Mn6FePd in Pm-3 was studied in PET-OMat-S (machine-learned potential) (remark: not the ground state), where its bulk modulus B0 equals 139 GPa.

Within DFT-PBEsol, Ag5AuSn2 in Amm2, no. 38 is found to have a crystal density of 11.09 g/cm³, an average distance from each atom to its closest neighbor of 2.904 angstrom, a lattice parameter a of 4.738 angstrom, a cell parameter along the b axis of 5.939 angstrom, a cell parameter along the c axis of 10.36 angstrom and a mean distance d_avg of the 12 nearest atoms from the Ag site of 2.951 angstrom.

Experiment gives unstrained SnS2 (CdI2 type (C6), P-3m1) a smallest direct gap of 2.88 eV (direct transition, optical absorption). berndtite (SnS2) in P-3m1, no. 164 (+1% biaxial strain in the (0001) plane) was studied in GW (G0W0@PBE), where its calculated smallest direct gap equals 2.266 eV.

A 2D form of NiBr2 was studied in DFT-PBE, where its net spin moment equals 0.7 μB per atom.

WC-type MoP (+2.4% biaxial strain in the (0001) plane, other dimensions held) was studied in DFT-PBEsol, where its lowest Γ-point phonon frequency excluding acoustic modes (imaginary reported as negative) equals 373.4 cm-1.

In experiments on unstrained AgCl (Fm-3m), the electron mass is 0.43 m_e. Within GFN1-xTB (tight binding), rock-salt AgCl in Fm-3m, no. 225 (+0.75% uniaxial strain along [110]) is found to have a conduction-band effective mass of 0.74 m_0.

InScN2 in P3m1 was studied in GW (G0W0@PBE), where its calculated smallest direct gap equals 2.037 eV.

In the lab, MnTe (P63/mmc) shows an ordered moment of 4.62 μB (for Mn, at 2 K, by neutron diffraction, on a single crystal). Within DFT-PBEsol, MnTe in P63/mmc (at 2 GPa) is found to have a mean magnitude of the group velocity on the Fermi surface of 2.969 10⁵ m/s and a max. atomic spin moment ms of 3.352 Bohr magnetons.

Na6ZnSb2 in C2/m, no. 12 was studied in DFT-PBEsol, where its mean first-shell distance at the Sb site equals 2.647 angstrom.

Within DFT-PBEsol, YSc2InN4 in I-4m2, no. 119 is found to have a harmonic average of the effective mass of holes over crystal directions of 0.390 m_0.

W5MoN6 in P-6m2, no. 187 was studied in PET-OMat-S (machine-learned potential), where its volume equals 10 Å3/atom.

PtIrSi2 in Pmn2_1, no. 31 (+2% biaxial strain in the (001) plane) was studied in DFT-PBE, where its N(E) within ~0.2 eV of EF equals 0.150 states/eV per atom, its strain energy per atom equals 12.15 meV per atom and its mean in-plane stress σ∥ (positive = tensile) equals 6.262 GPa.

Measurements on InVO4 (Cmcm) find a volume of 13.53 Å³/atom (diffraction). InVO4 in Cmmm was studied in DFT-PBEsol, where its volume equals 11 Å3/atom.

Within PW91, ZrSi4C5 in R3m, no. 160 (remark: doubtful) is found to have a harmonic average of the effective mass of holes over crystal directions of 0.798 m_0.

TiSi3O8 in P-4m2 (+1% uniaxial strain along [001]) was studied in DFT-PBEsol, where its strain energy per atom equals 0.366 meV per atom and its longitudinal stress in uniaxial tension (+) or compression (−) equals 0.668 GPa.

NbW4 in Fmmm (-3% uniaxial strain along [010]) was studied in DFT-PBEsol, where its lattice parameter a equals 3.194 angstrom, its cell parameter along the b axis equals 4.351 angstrom, its cell parameter along the c axis equals 22.79 angstrom, its crystal density equals 17.37 g/cm³, its average distance from each atom to its closest neighbor equals 2.699 angstrom and its shortest bond length from Nb to its first coordination sphere equals 2.699 angstrom.

Within DFT-PBE, MgTe2 in R-3m, no. 166 (remark: doubtful) is found to have a N(E) within ~0.2 eV of EF of 0.130 states/eV per atom.

Within r²SCAN+SOC, Mo5B2Si in I4/mcm, no. 140 (+2.4% biaxial strain in the (001) plane, other dimensions held) is found to have a N(E) within ~0.4 eV of EF of 0.624 states/eV per atom.

Within DFT-PBE, ε-FeSi (at 8 GPa) is found to have a lowest Γ-point phonon frequency excluding acoustic modes (imaginary reported as negative) of 215.7 cm-1.

Within DFT-PBE, V3S4Se2 in P-3m1, no. 164 is found to have a N(E) within ~0.2 eV of EF of 0.552 states/eV per atom, a spin polarisation near the Fermi level of -0.51 % and a max. atomic spin moment ms of 0.739 Bohr magnetons.

Within MS2, ZrWC in P3m1, no. 156 (-2.25% biaxial strain in the (11-20) plane, other dimensions held) is found to have a N(E) within ~0.2 eV of EF of 0.481 states/eV per atom and a mean magnitude of the group velocity on the Fermi surface of 2.286 10⁵ m/s.

Within MACE-MPA-0 (machine-learned potential), InBSb2 in P3m1 (+1.6% biaxial strain in the (11-20) plane, other dimensions held) is found to have a strain energy per atom of 5.399 meV per atom and a mean in-plane stress σ∥ (positive = tensile) of 1.989 GPa.

Within MACE-MPA-0 (machine-learned potential), BSbO4 in P3_121, no. 152 is found to have an enthalpy of formation of -1.8 eV/atom.

Pb5SSe2Te2 in R3m, no. 160 was studied in PET-OMat-S (machine-learned potential), where its volume equals 31 Å3/atom.

Within DFT-PBEsol, InGa2AlSb4 in Cm, no. 8 is found to have a volume of 30 Å3/atom.

GaAl7N8 in Cm, no. 8 (at 2.5 GPa) was studied in DFT-PBEsol, where its volume equals 10 Å3/atom.

AlBNP in P3m1, no. 156 (-3% biaxial strain in the (0001) plane) was studied in DFT-PBE (remark: doubtful), where its ⟨ε∞⟩ equals 7.434 and its directionally averaged long-wavelength refractive index equals 2.727.

Within DFT-PBEsol, NbSn3S6Se2 in Cm, no. 8 is found to have a mean distance d_avg of the 6 nearest atoms from the Nb site of 2.499 angstrom.

Within MACE-MPA-0+D3(BJ) (machine-learned potential), PbAl2HfO6 in R32, no. 155 (remark: without LO-TO splitting) is found to have a highest optical phonon frequency at Γ of 772 cm-1.

Within DFT-PBEsol, ZnZrO3 in Pm-3m, no. 221 (at 6 GPa) is found to have a volume of 13 Å3/atom.

NiCu2 in Fm-3m was studied in DFT-PBEsol (remark: doubtful), where its bulk modulus B0 equals 136 GPa.

Within DFT-PBEsol, CdBe3Te4 in Cm is found to have a low-frequency dielectric constant of 9.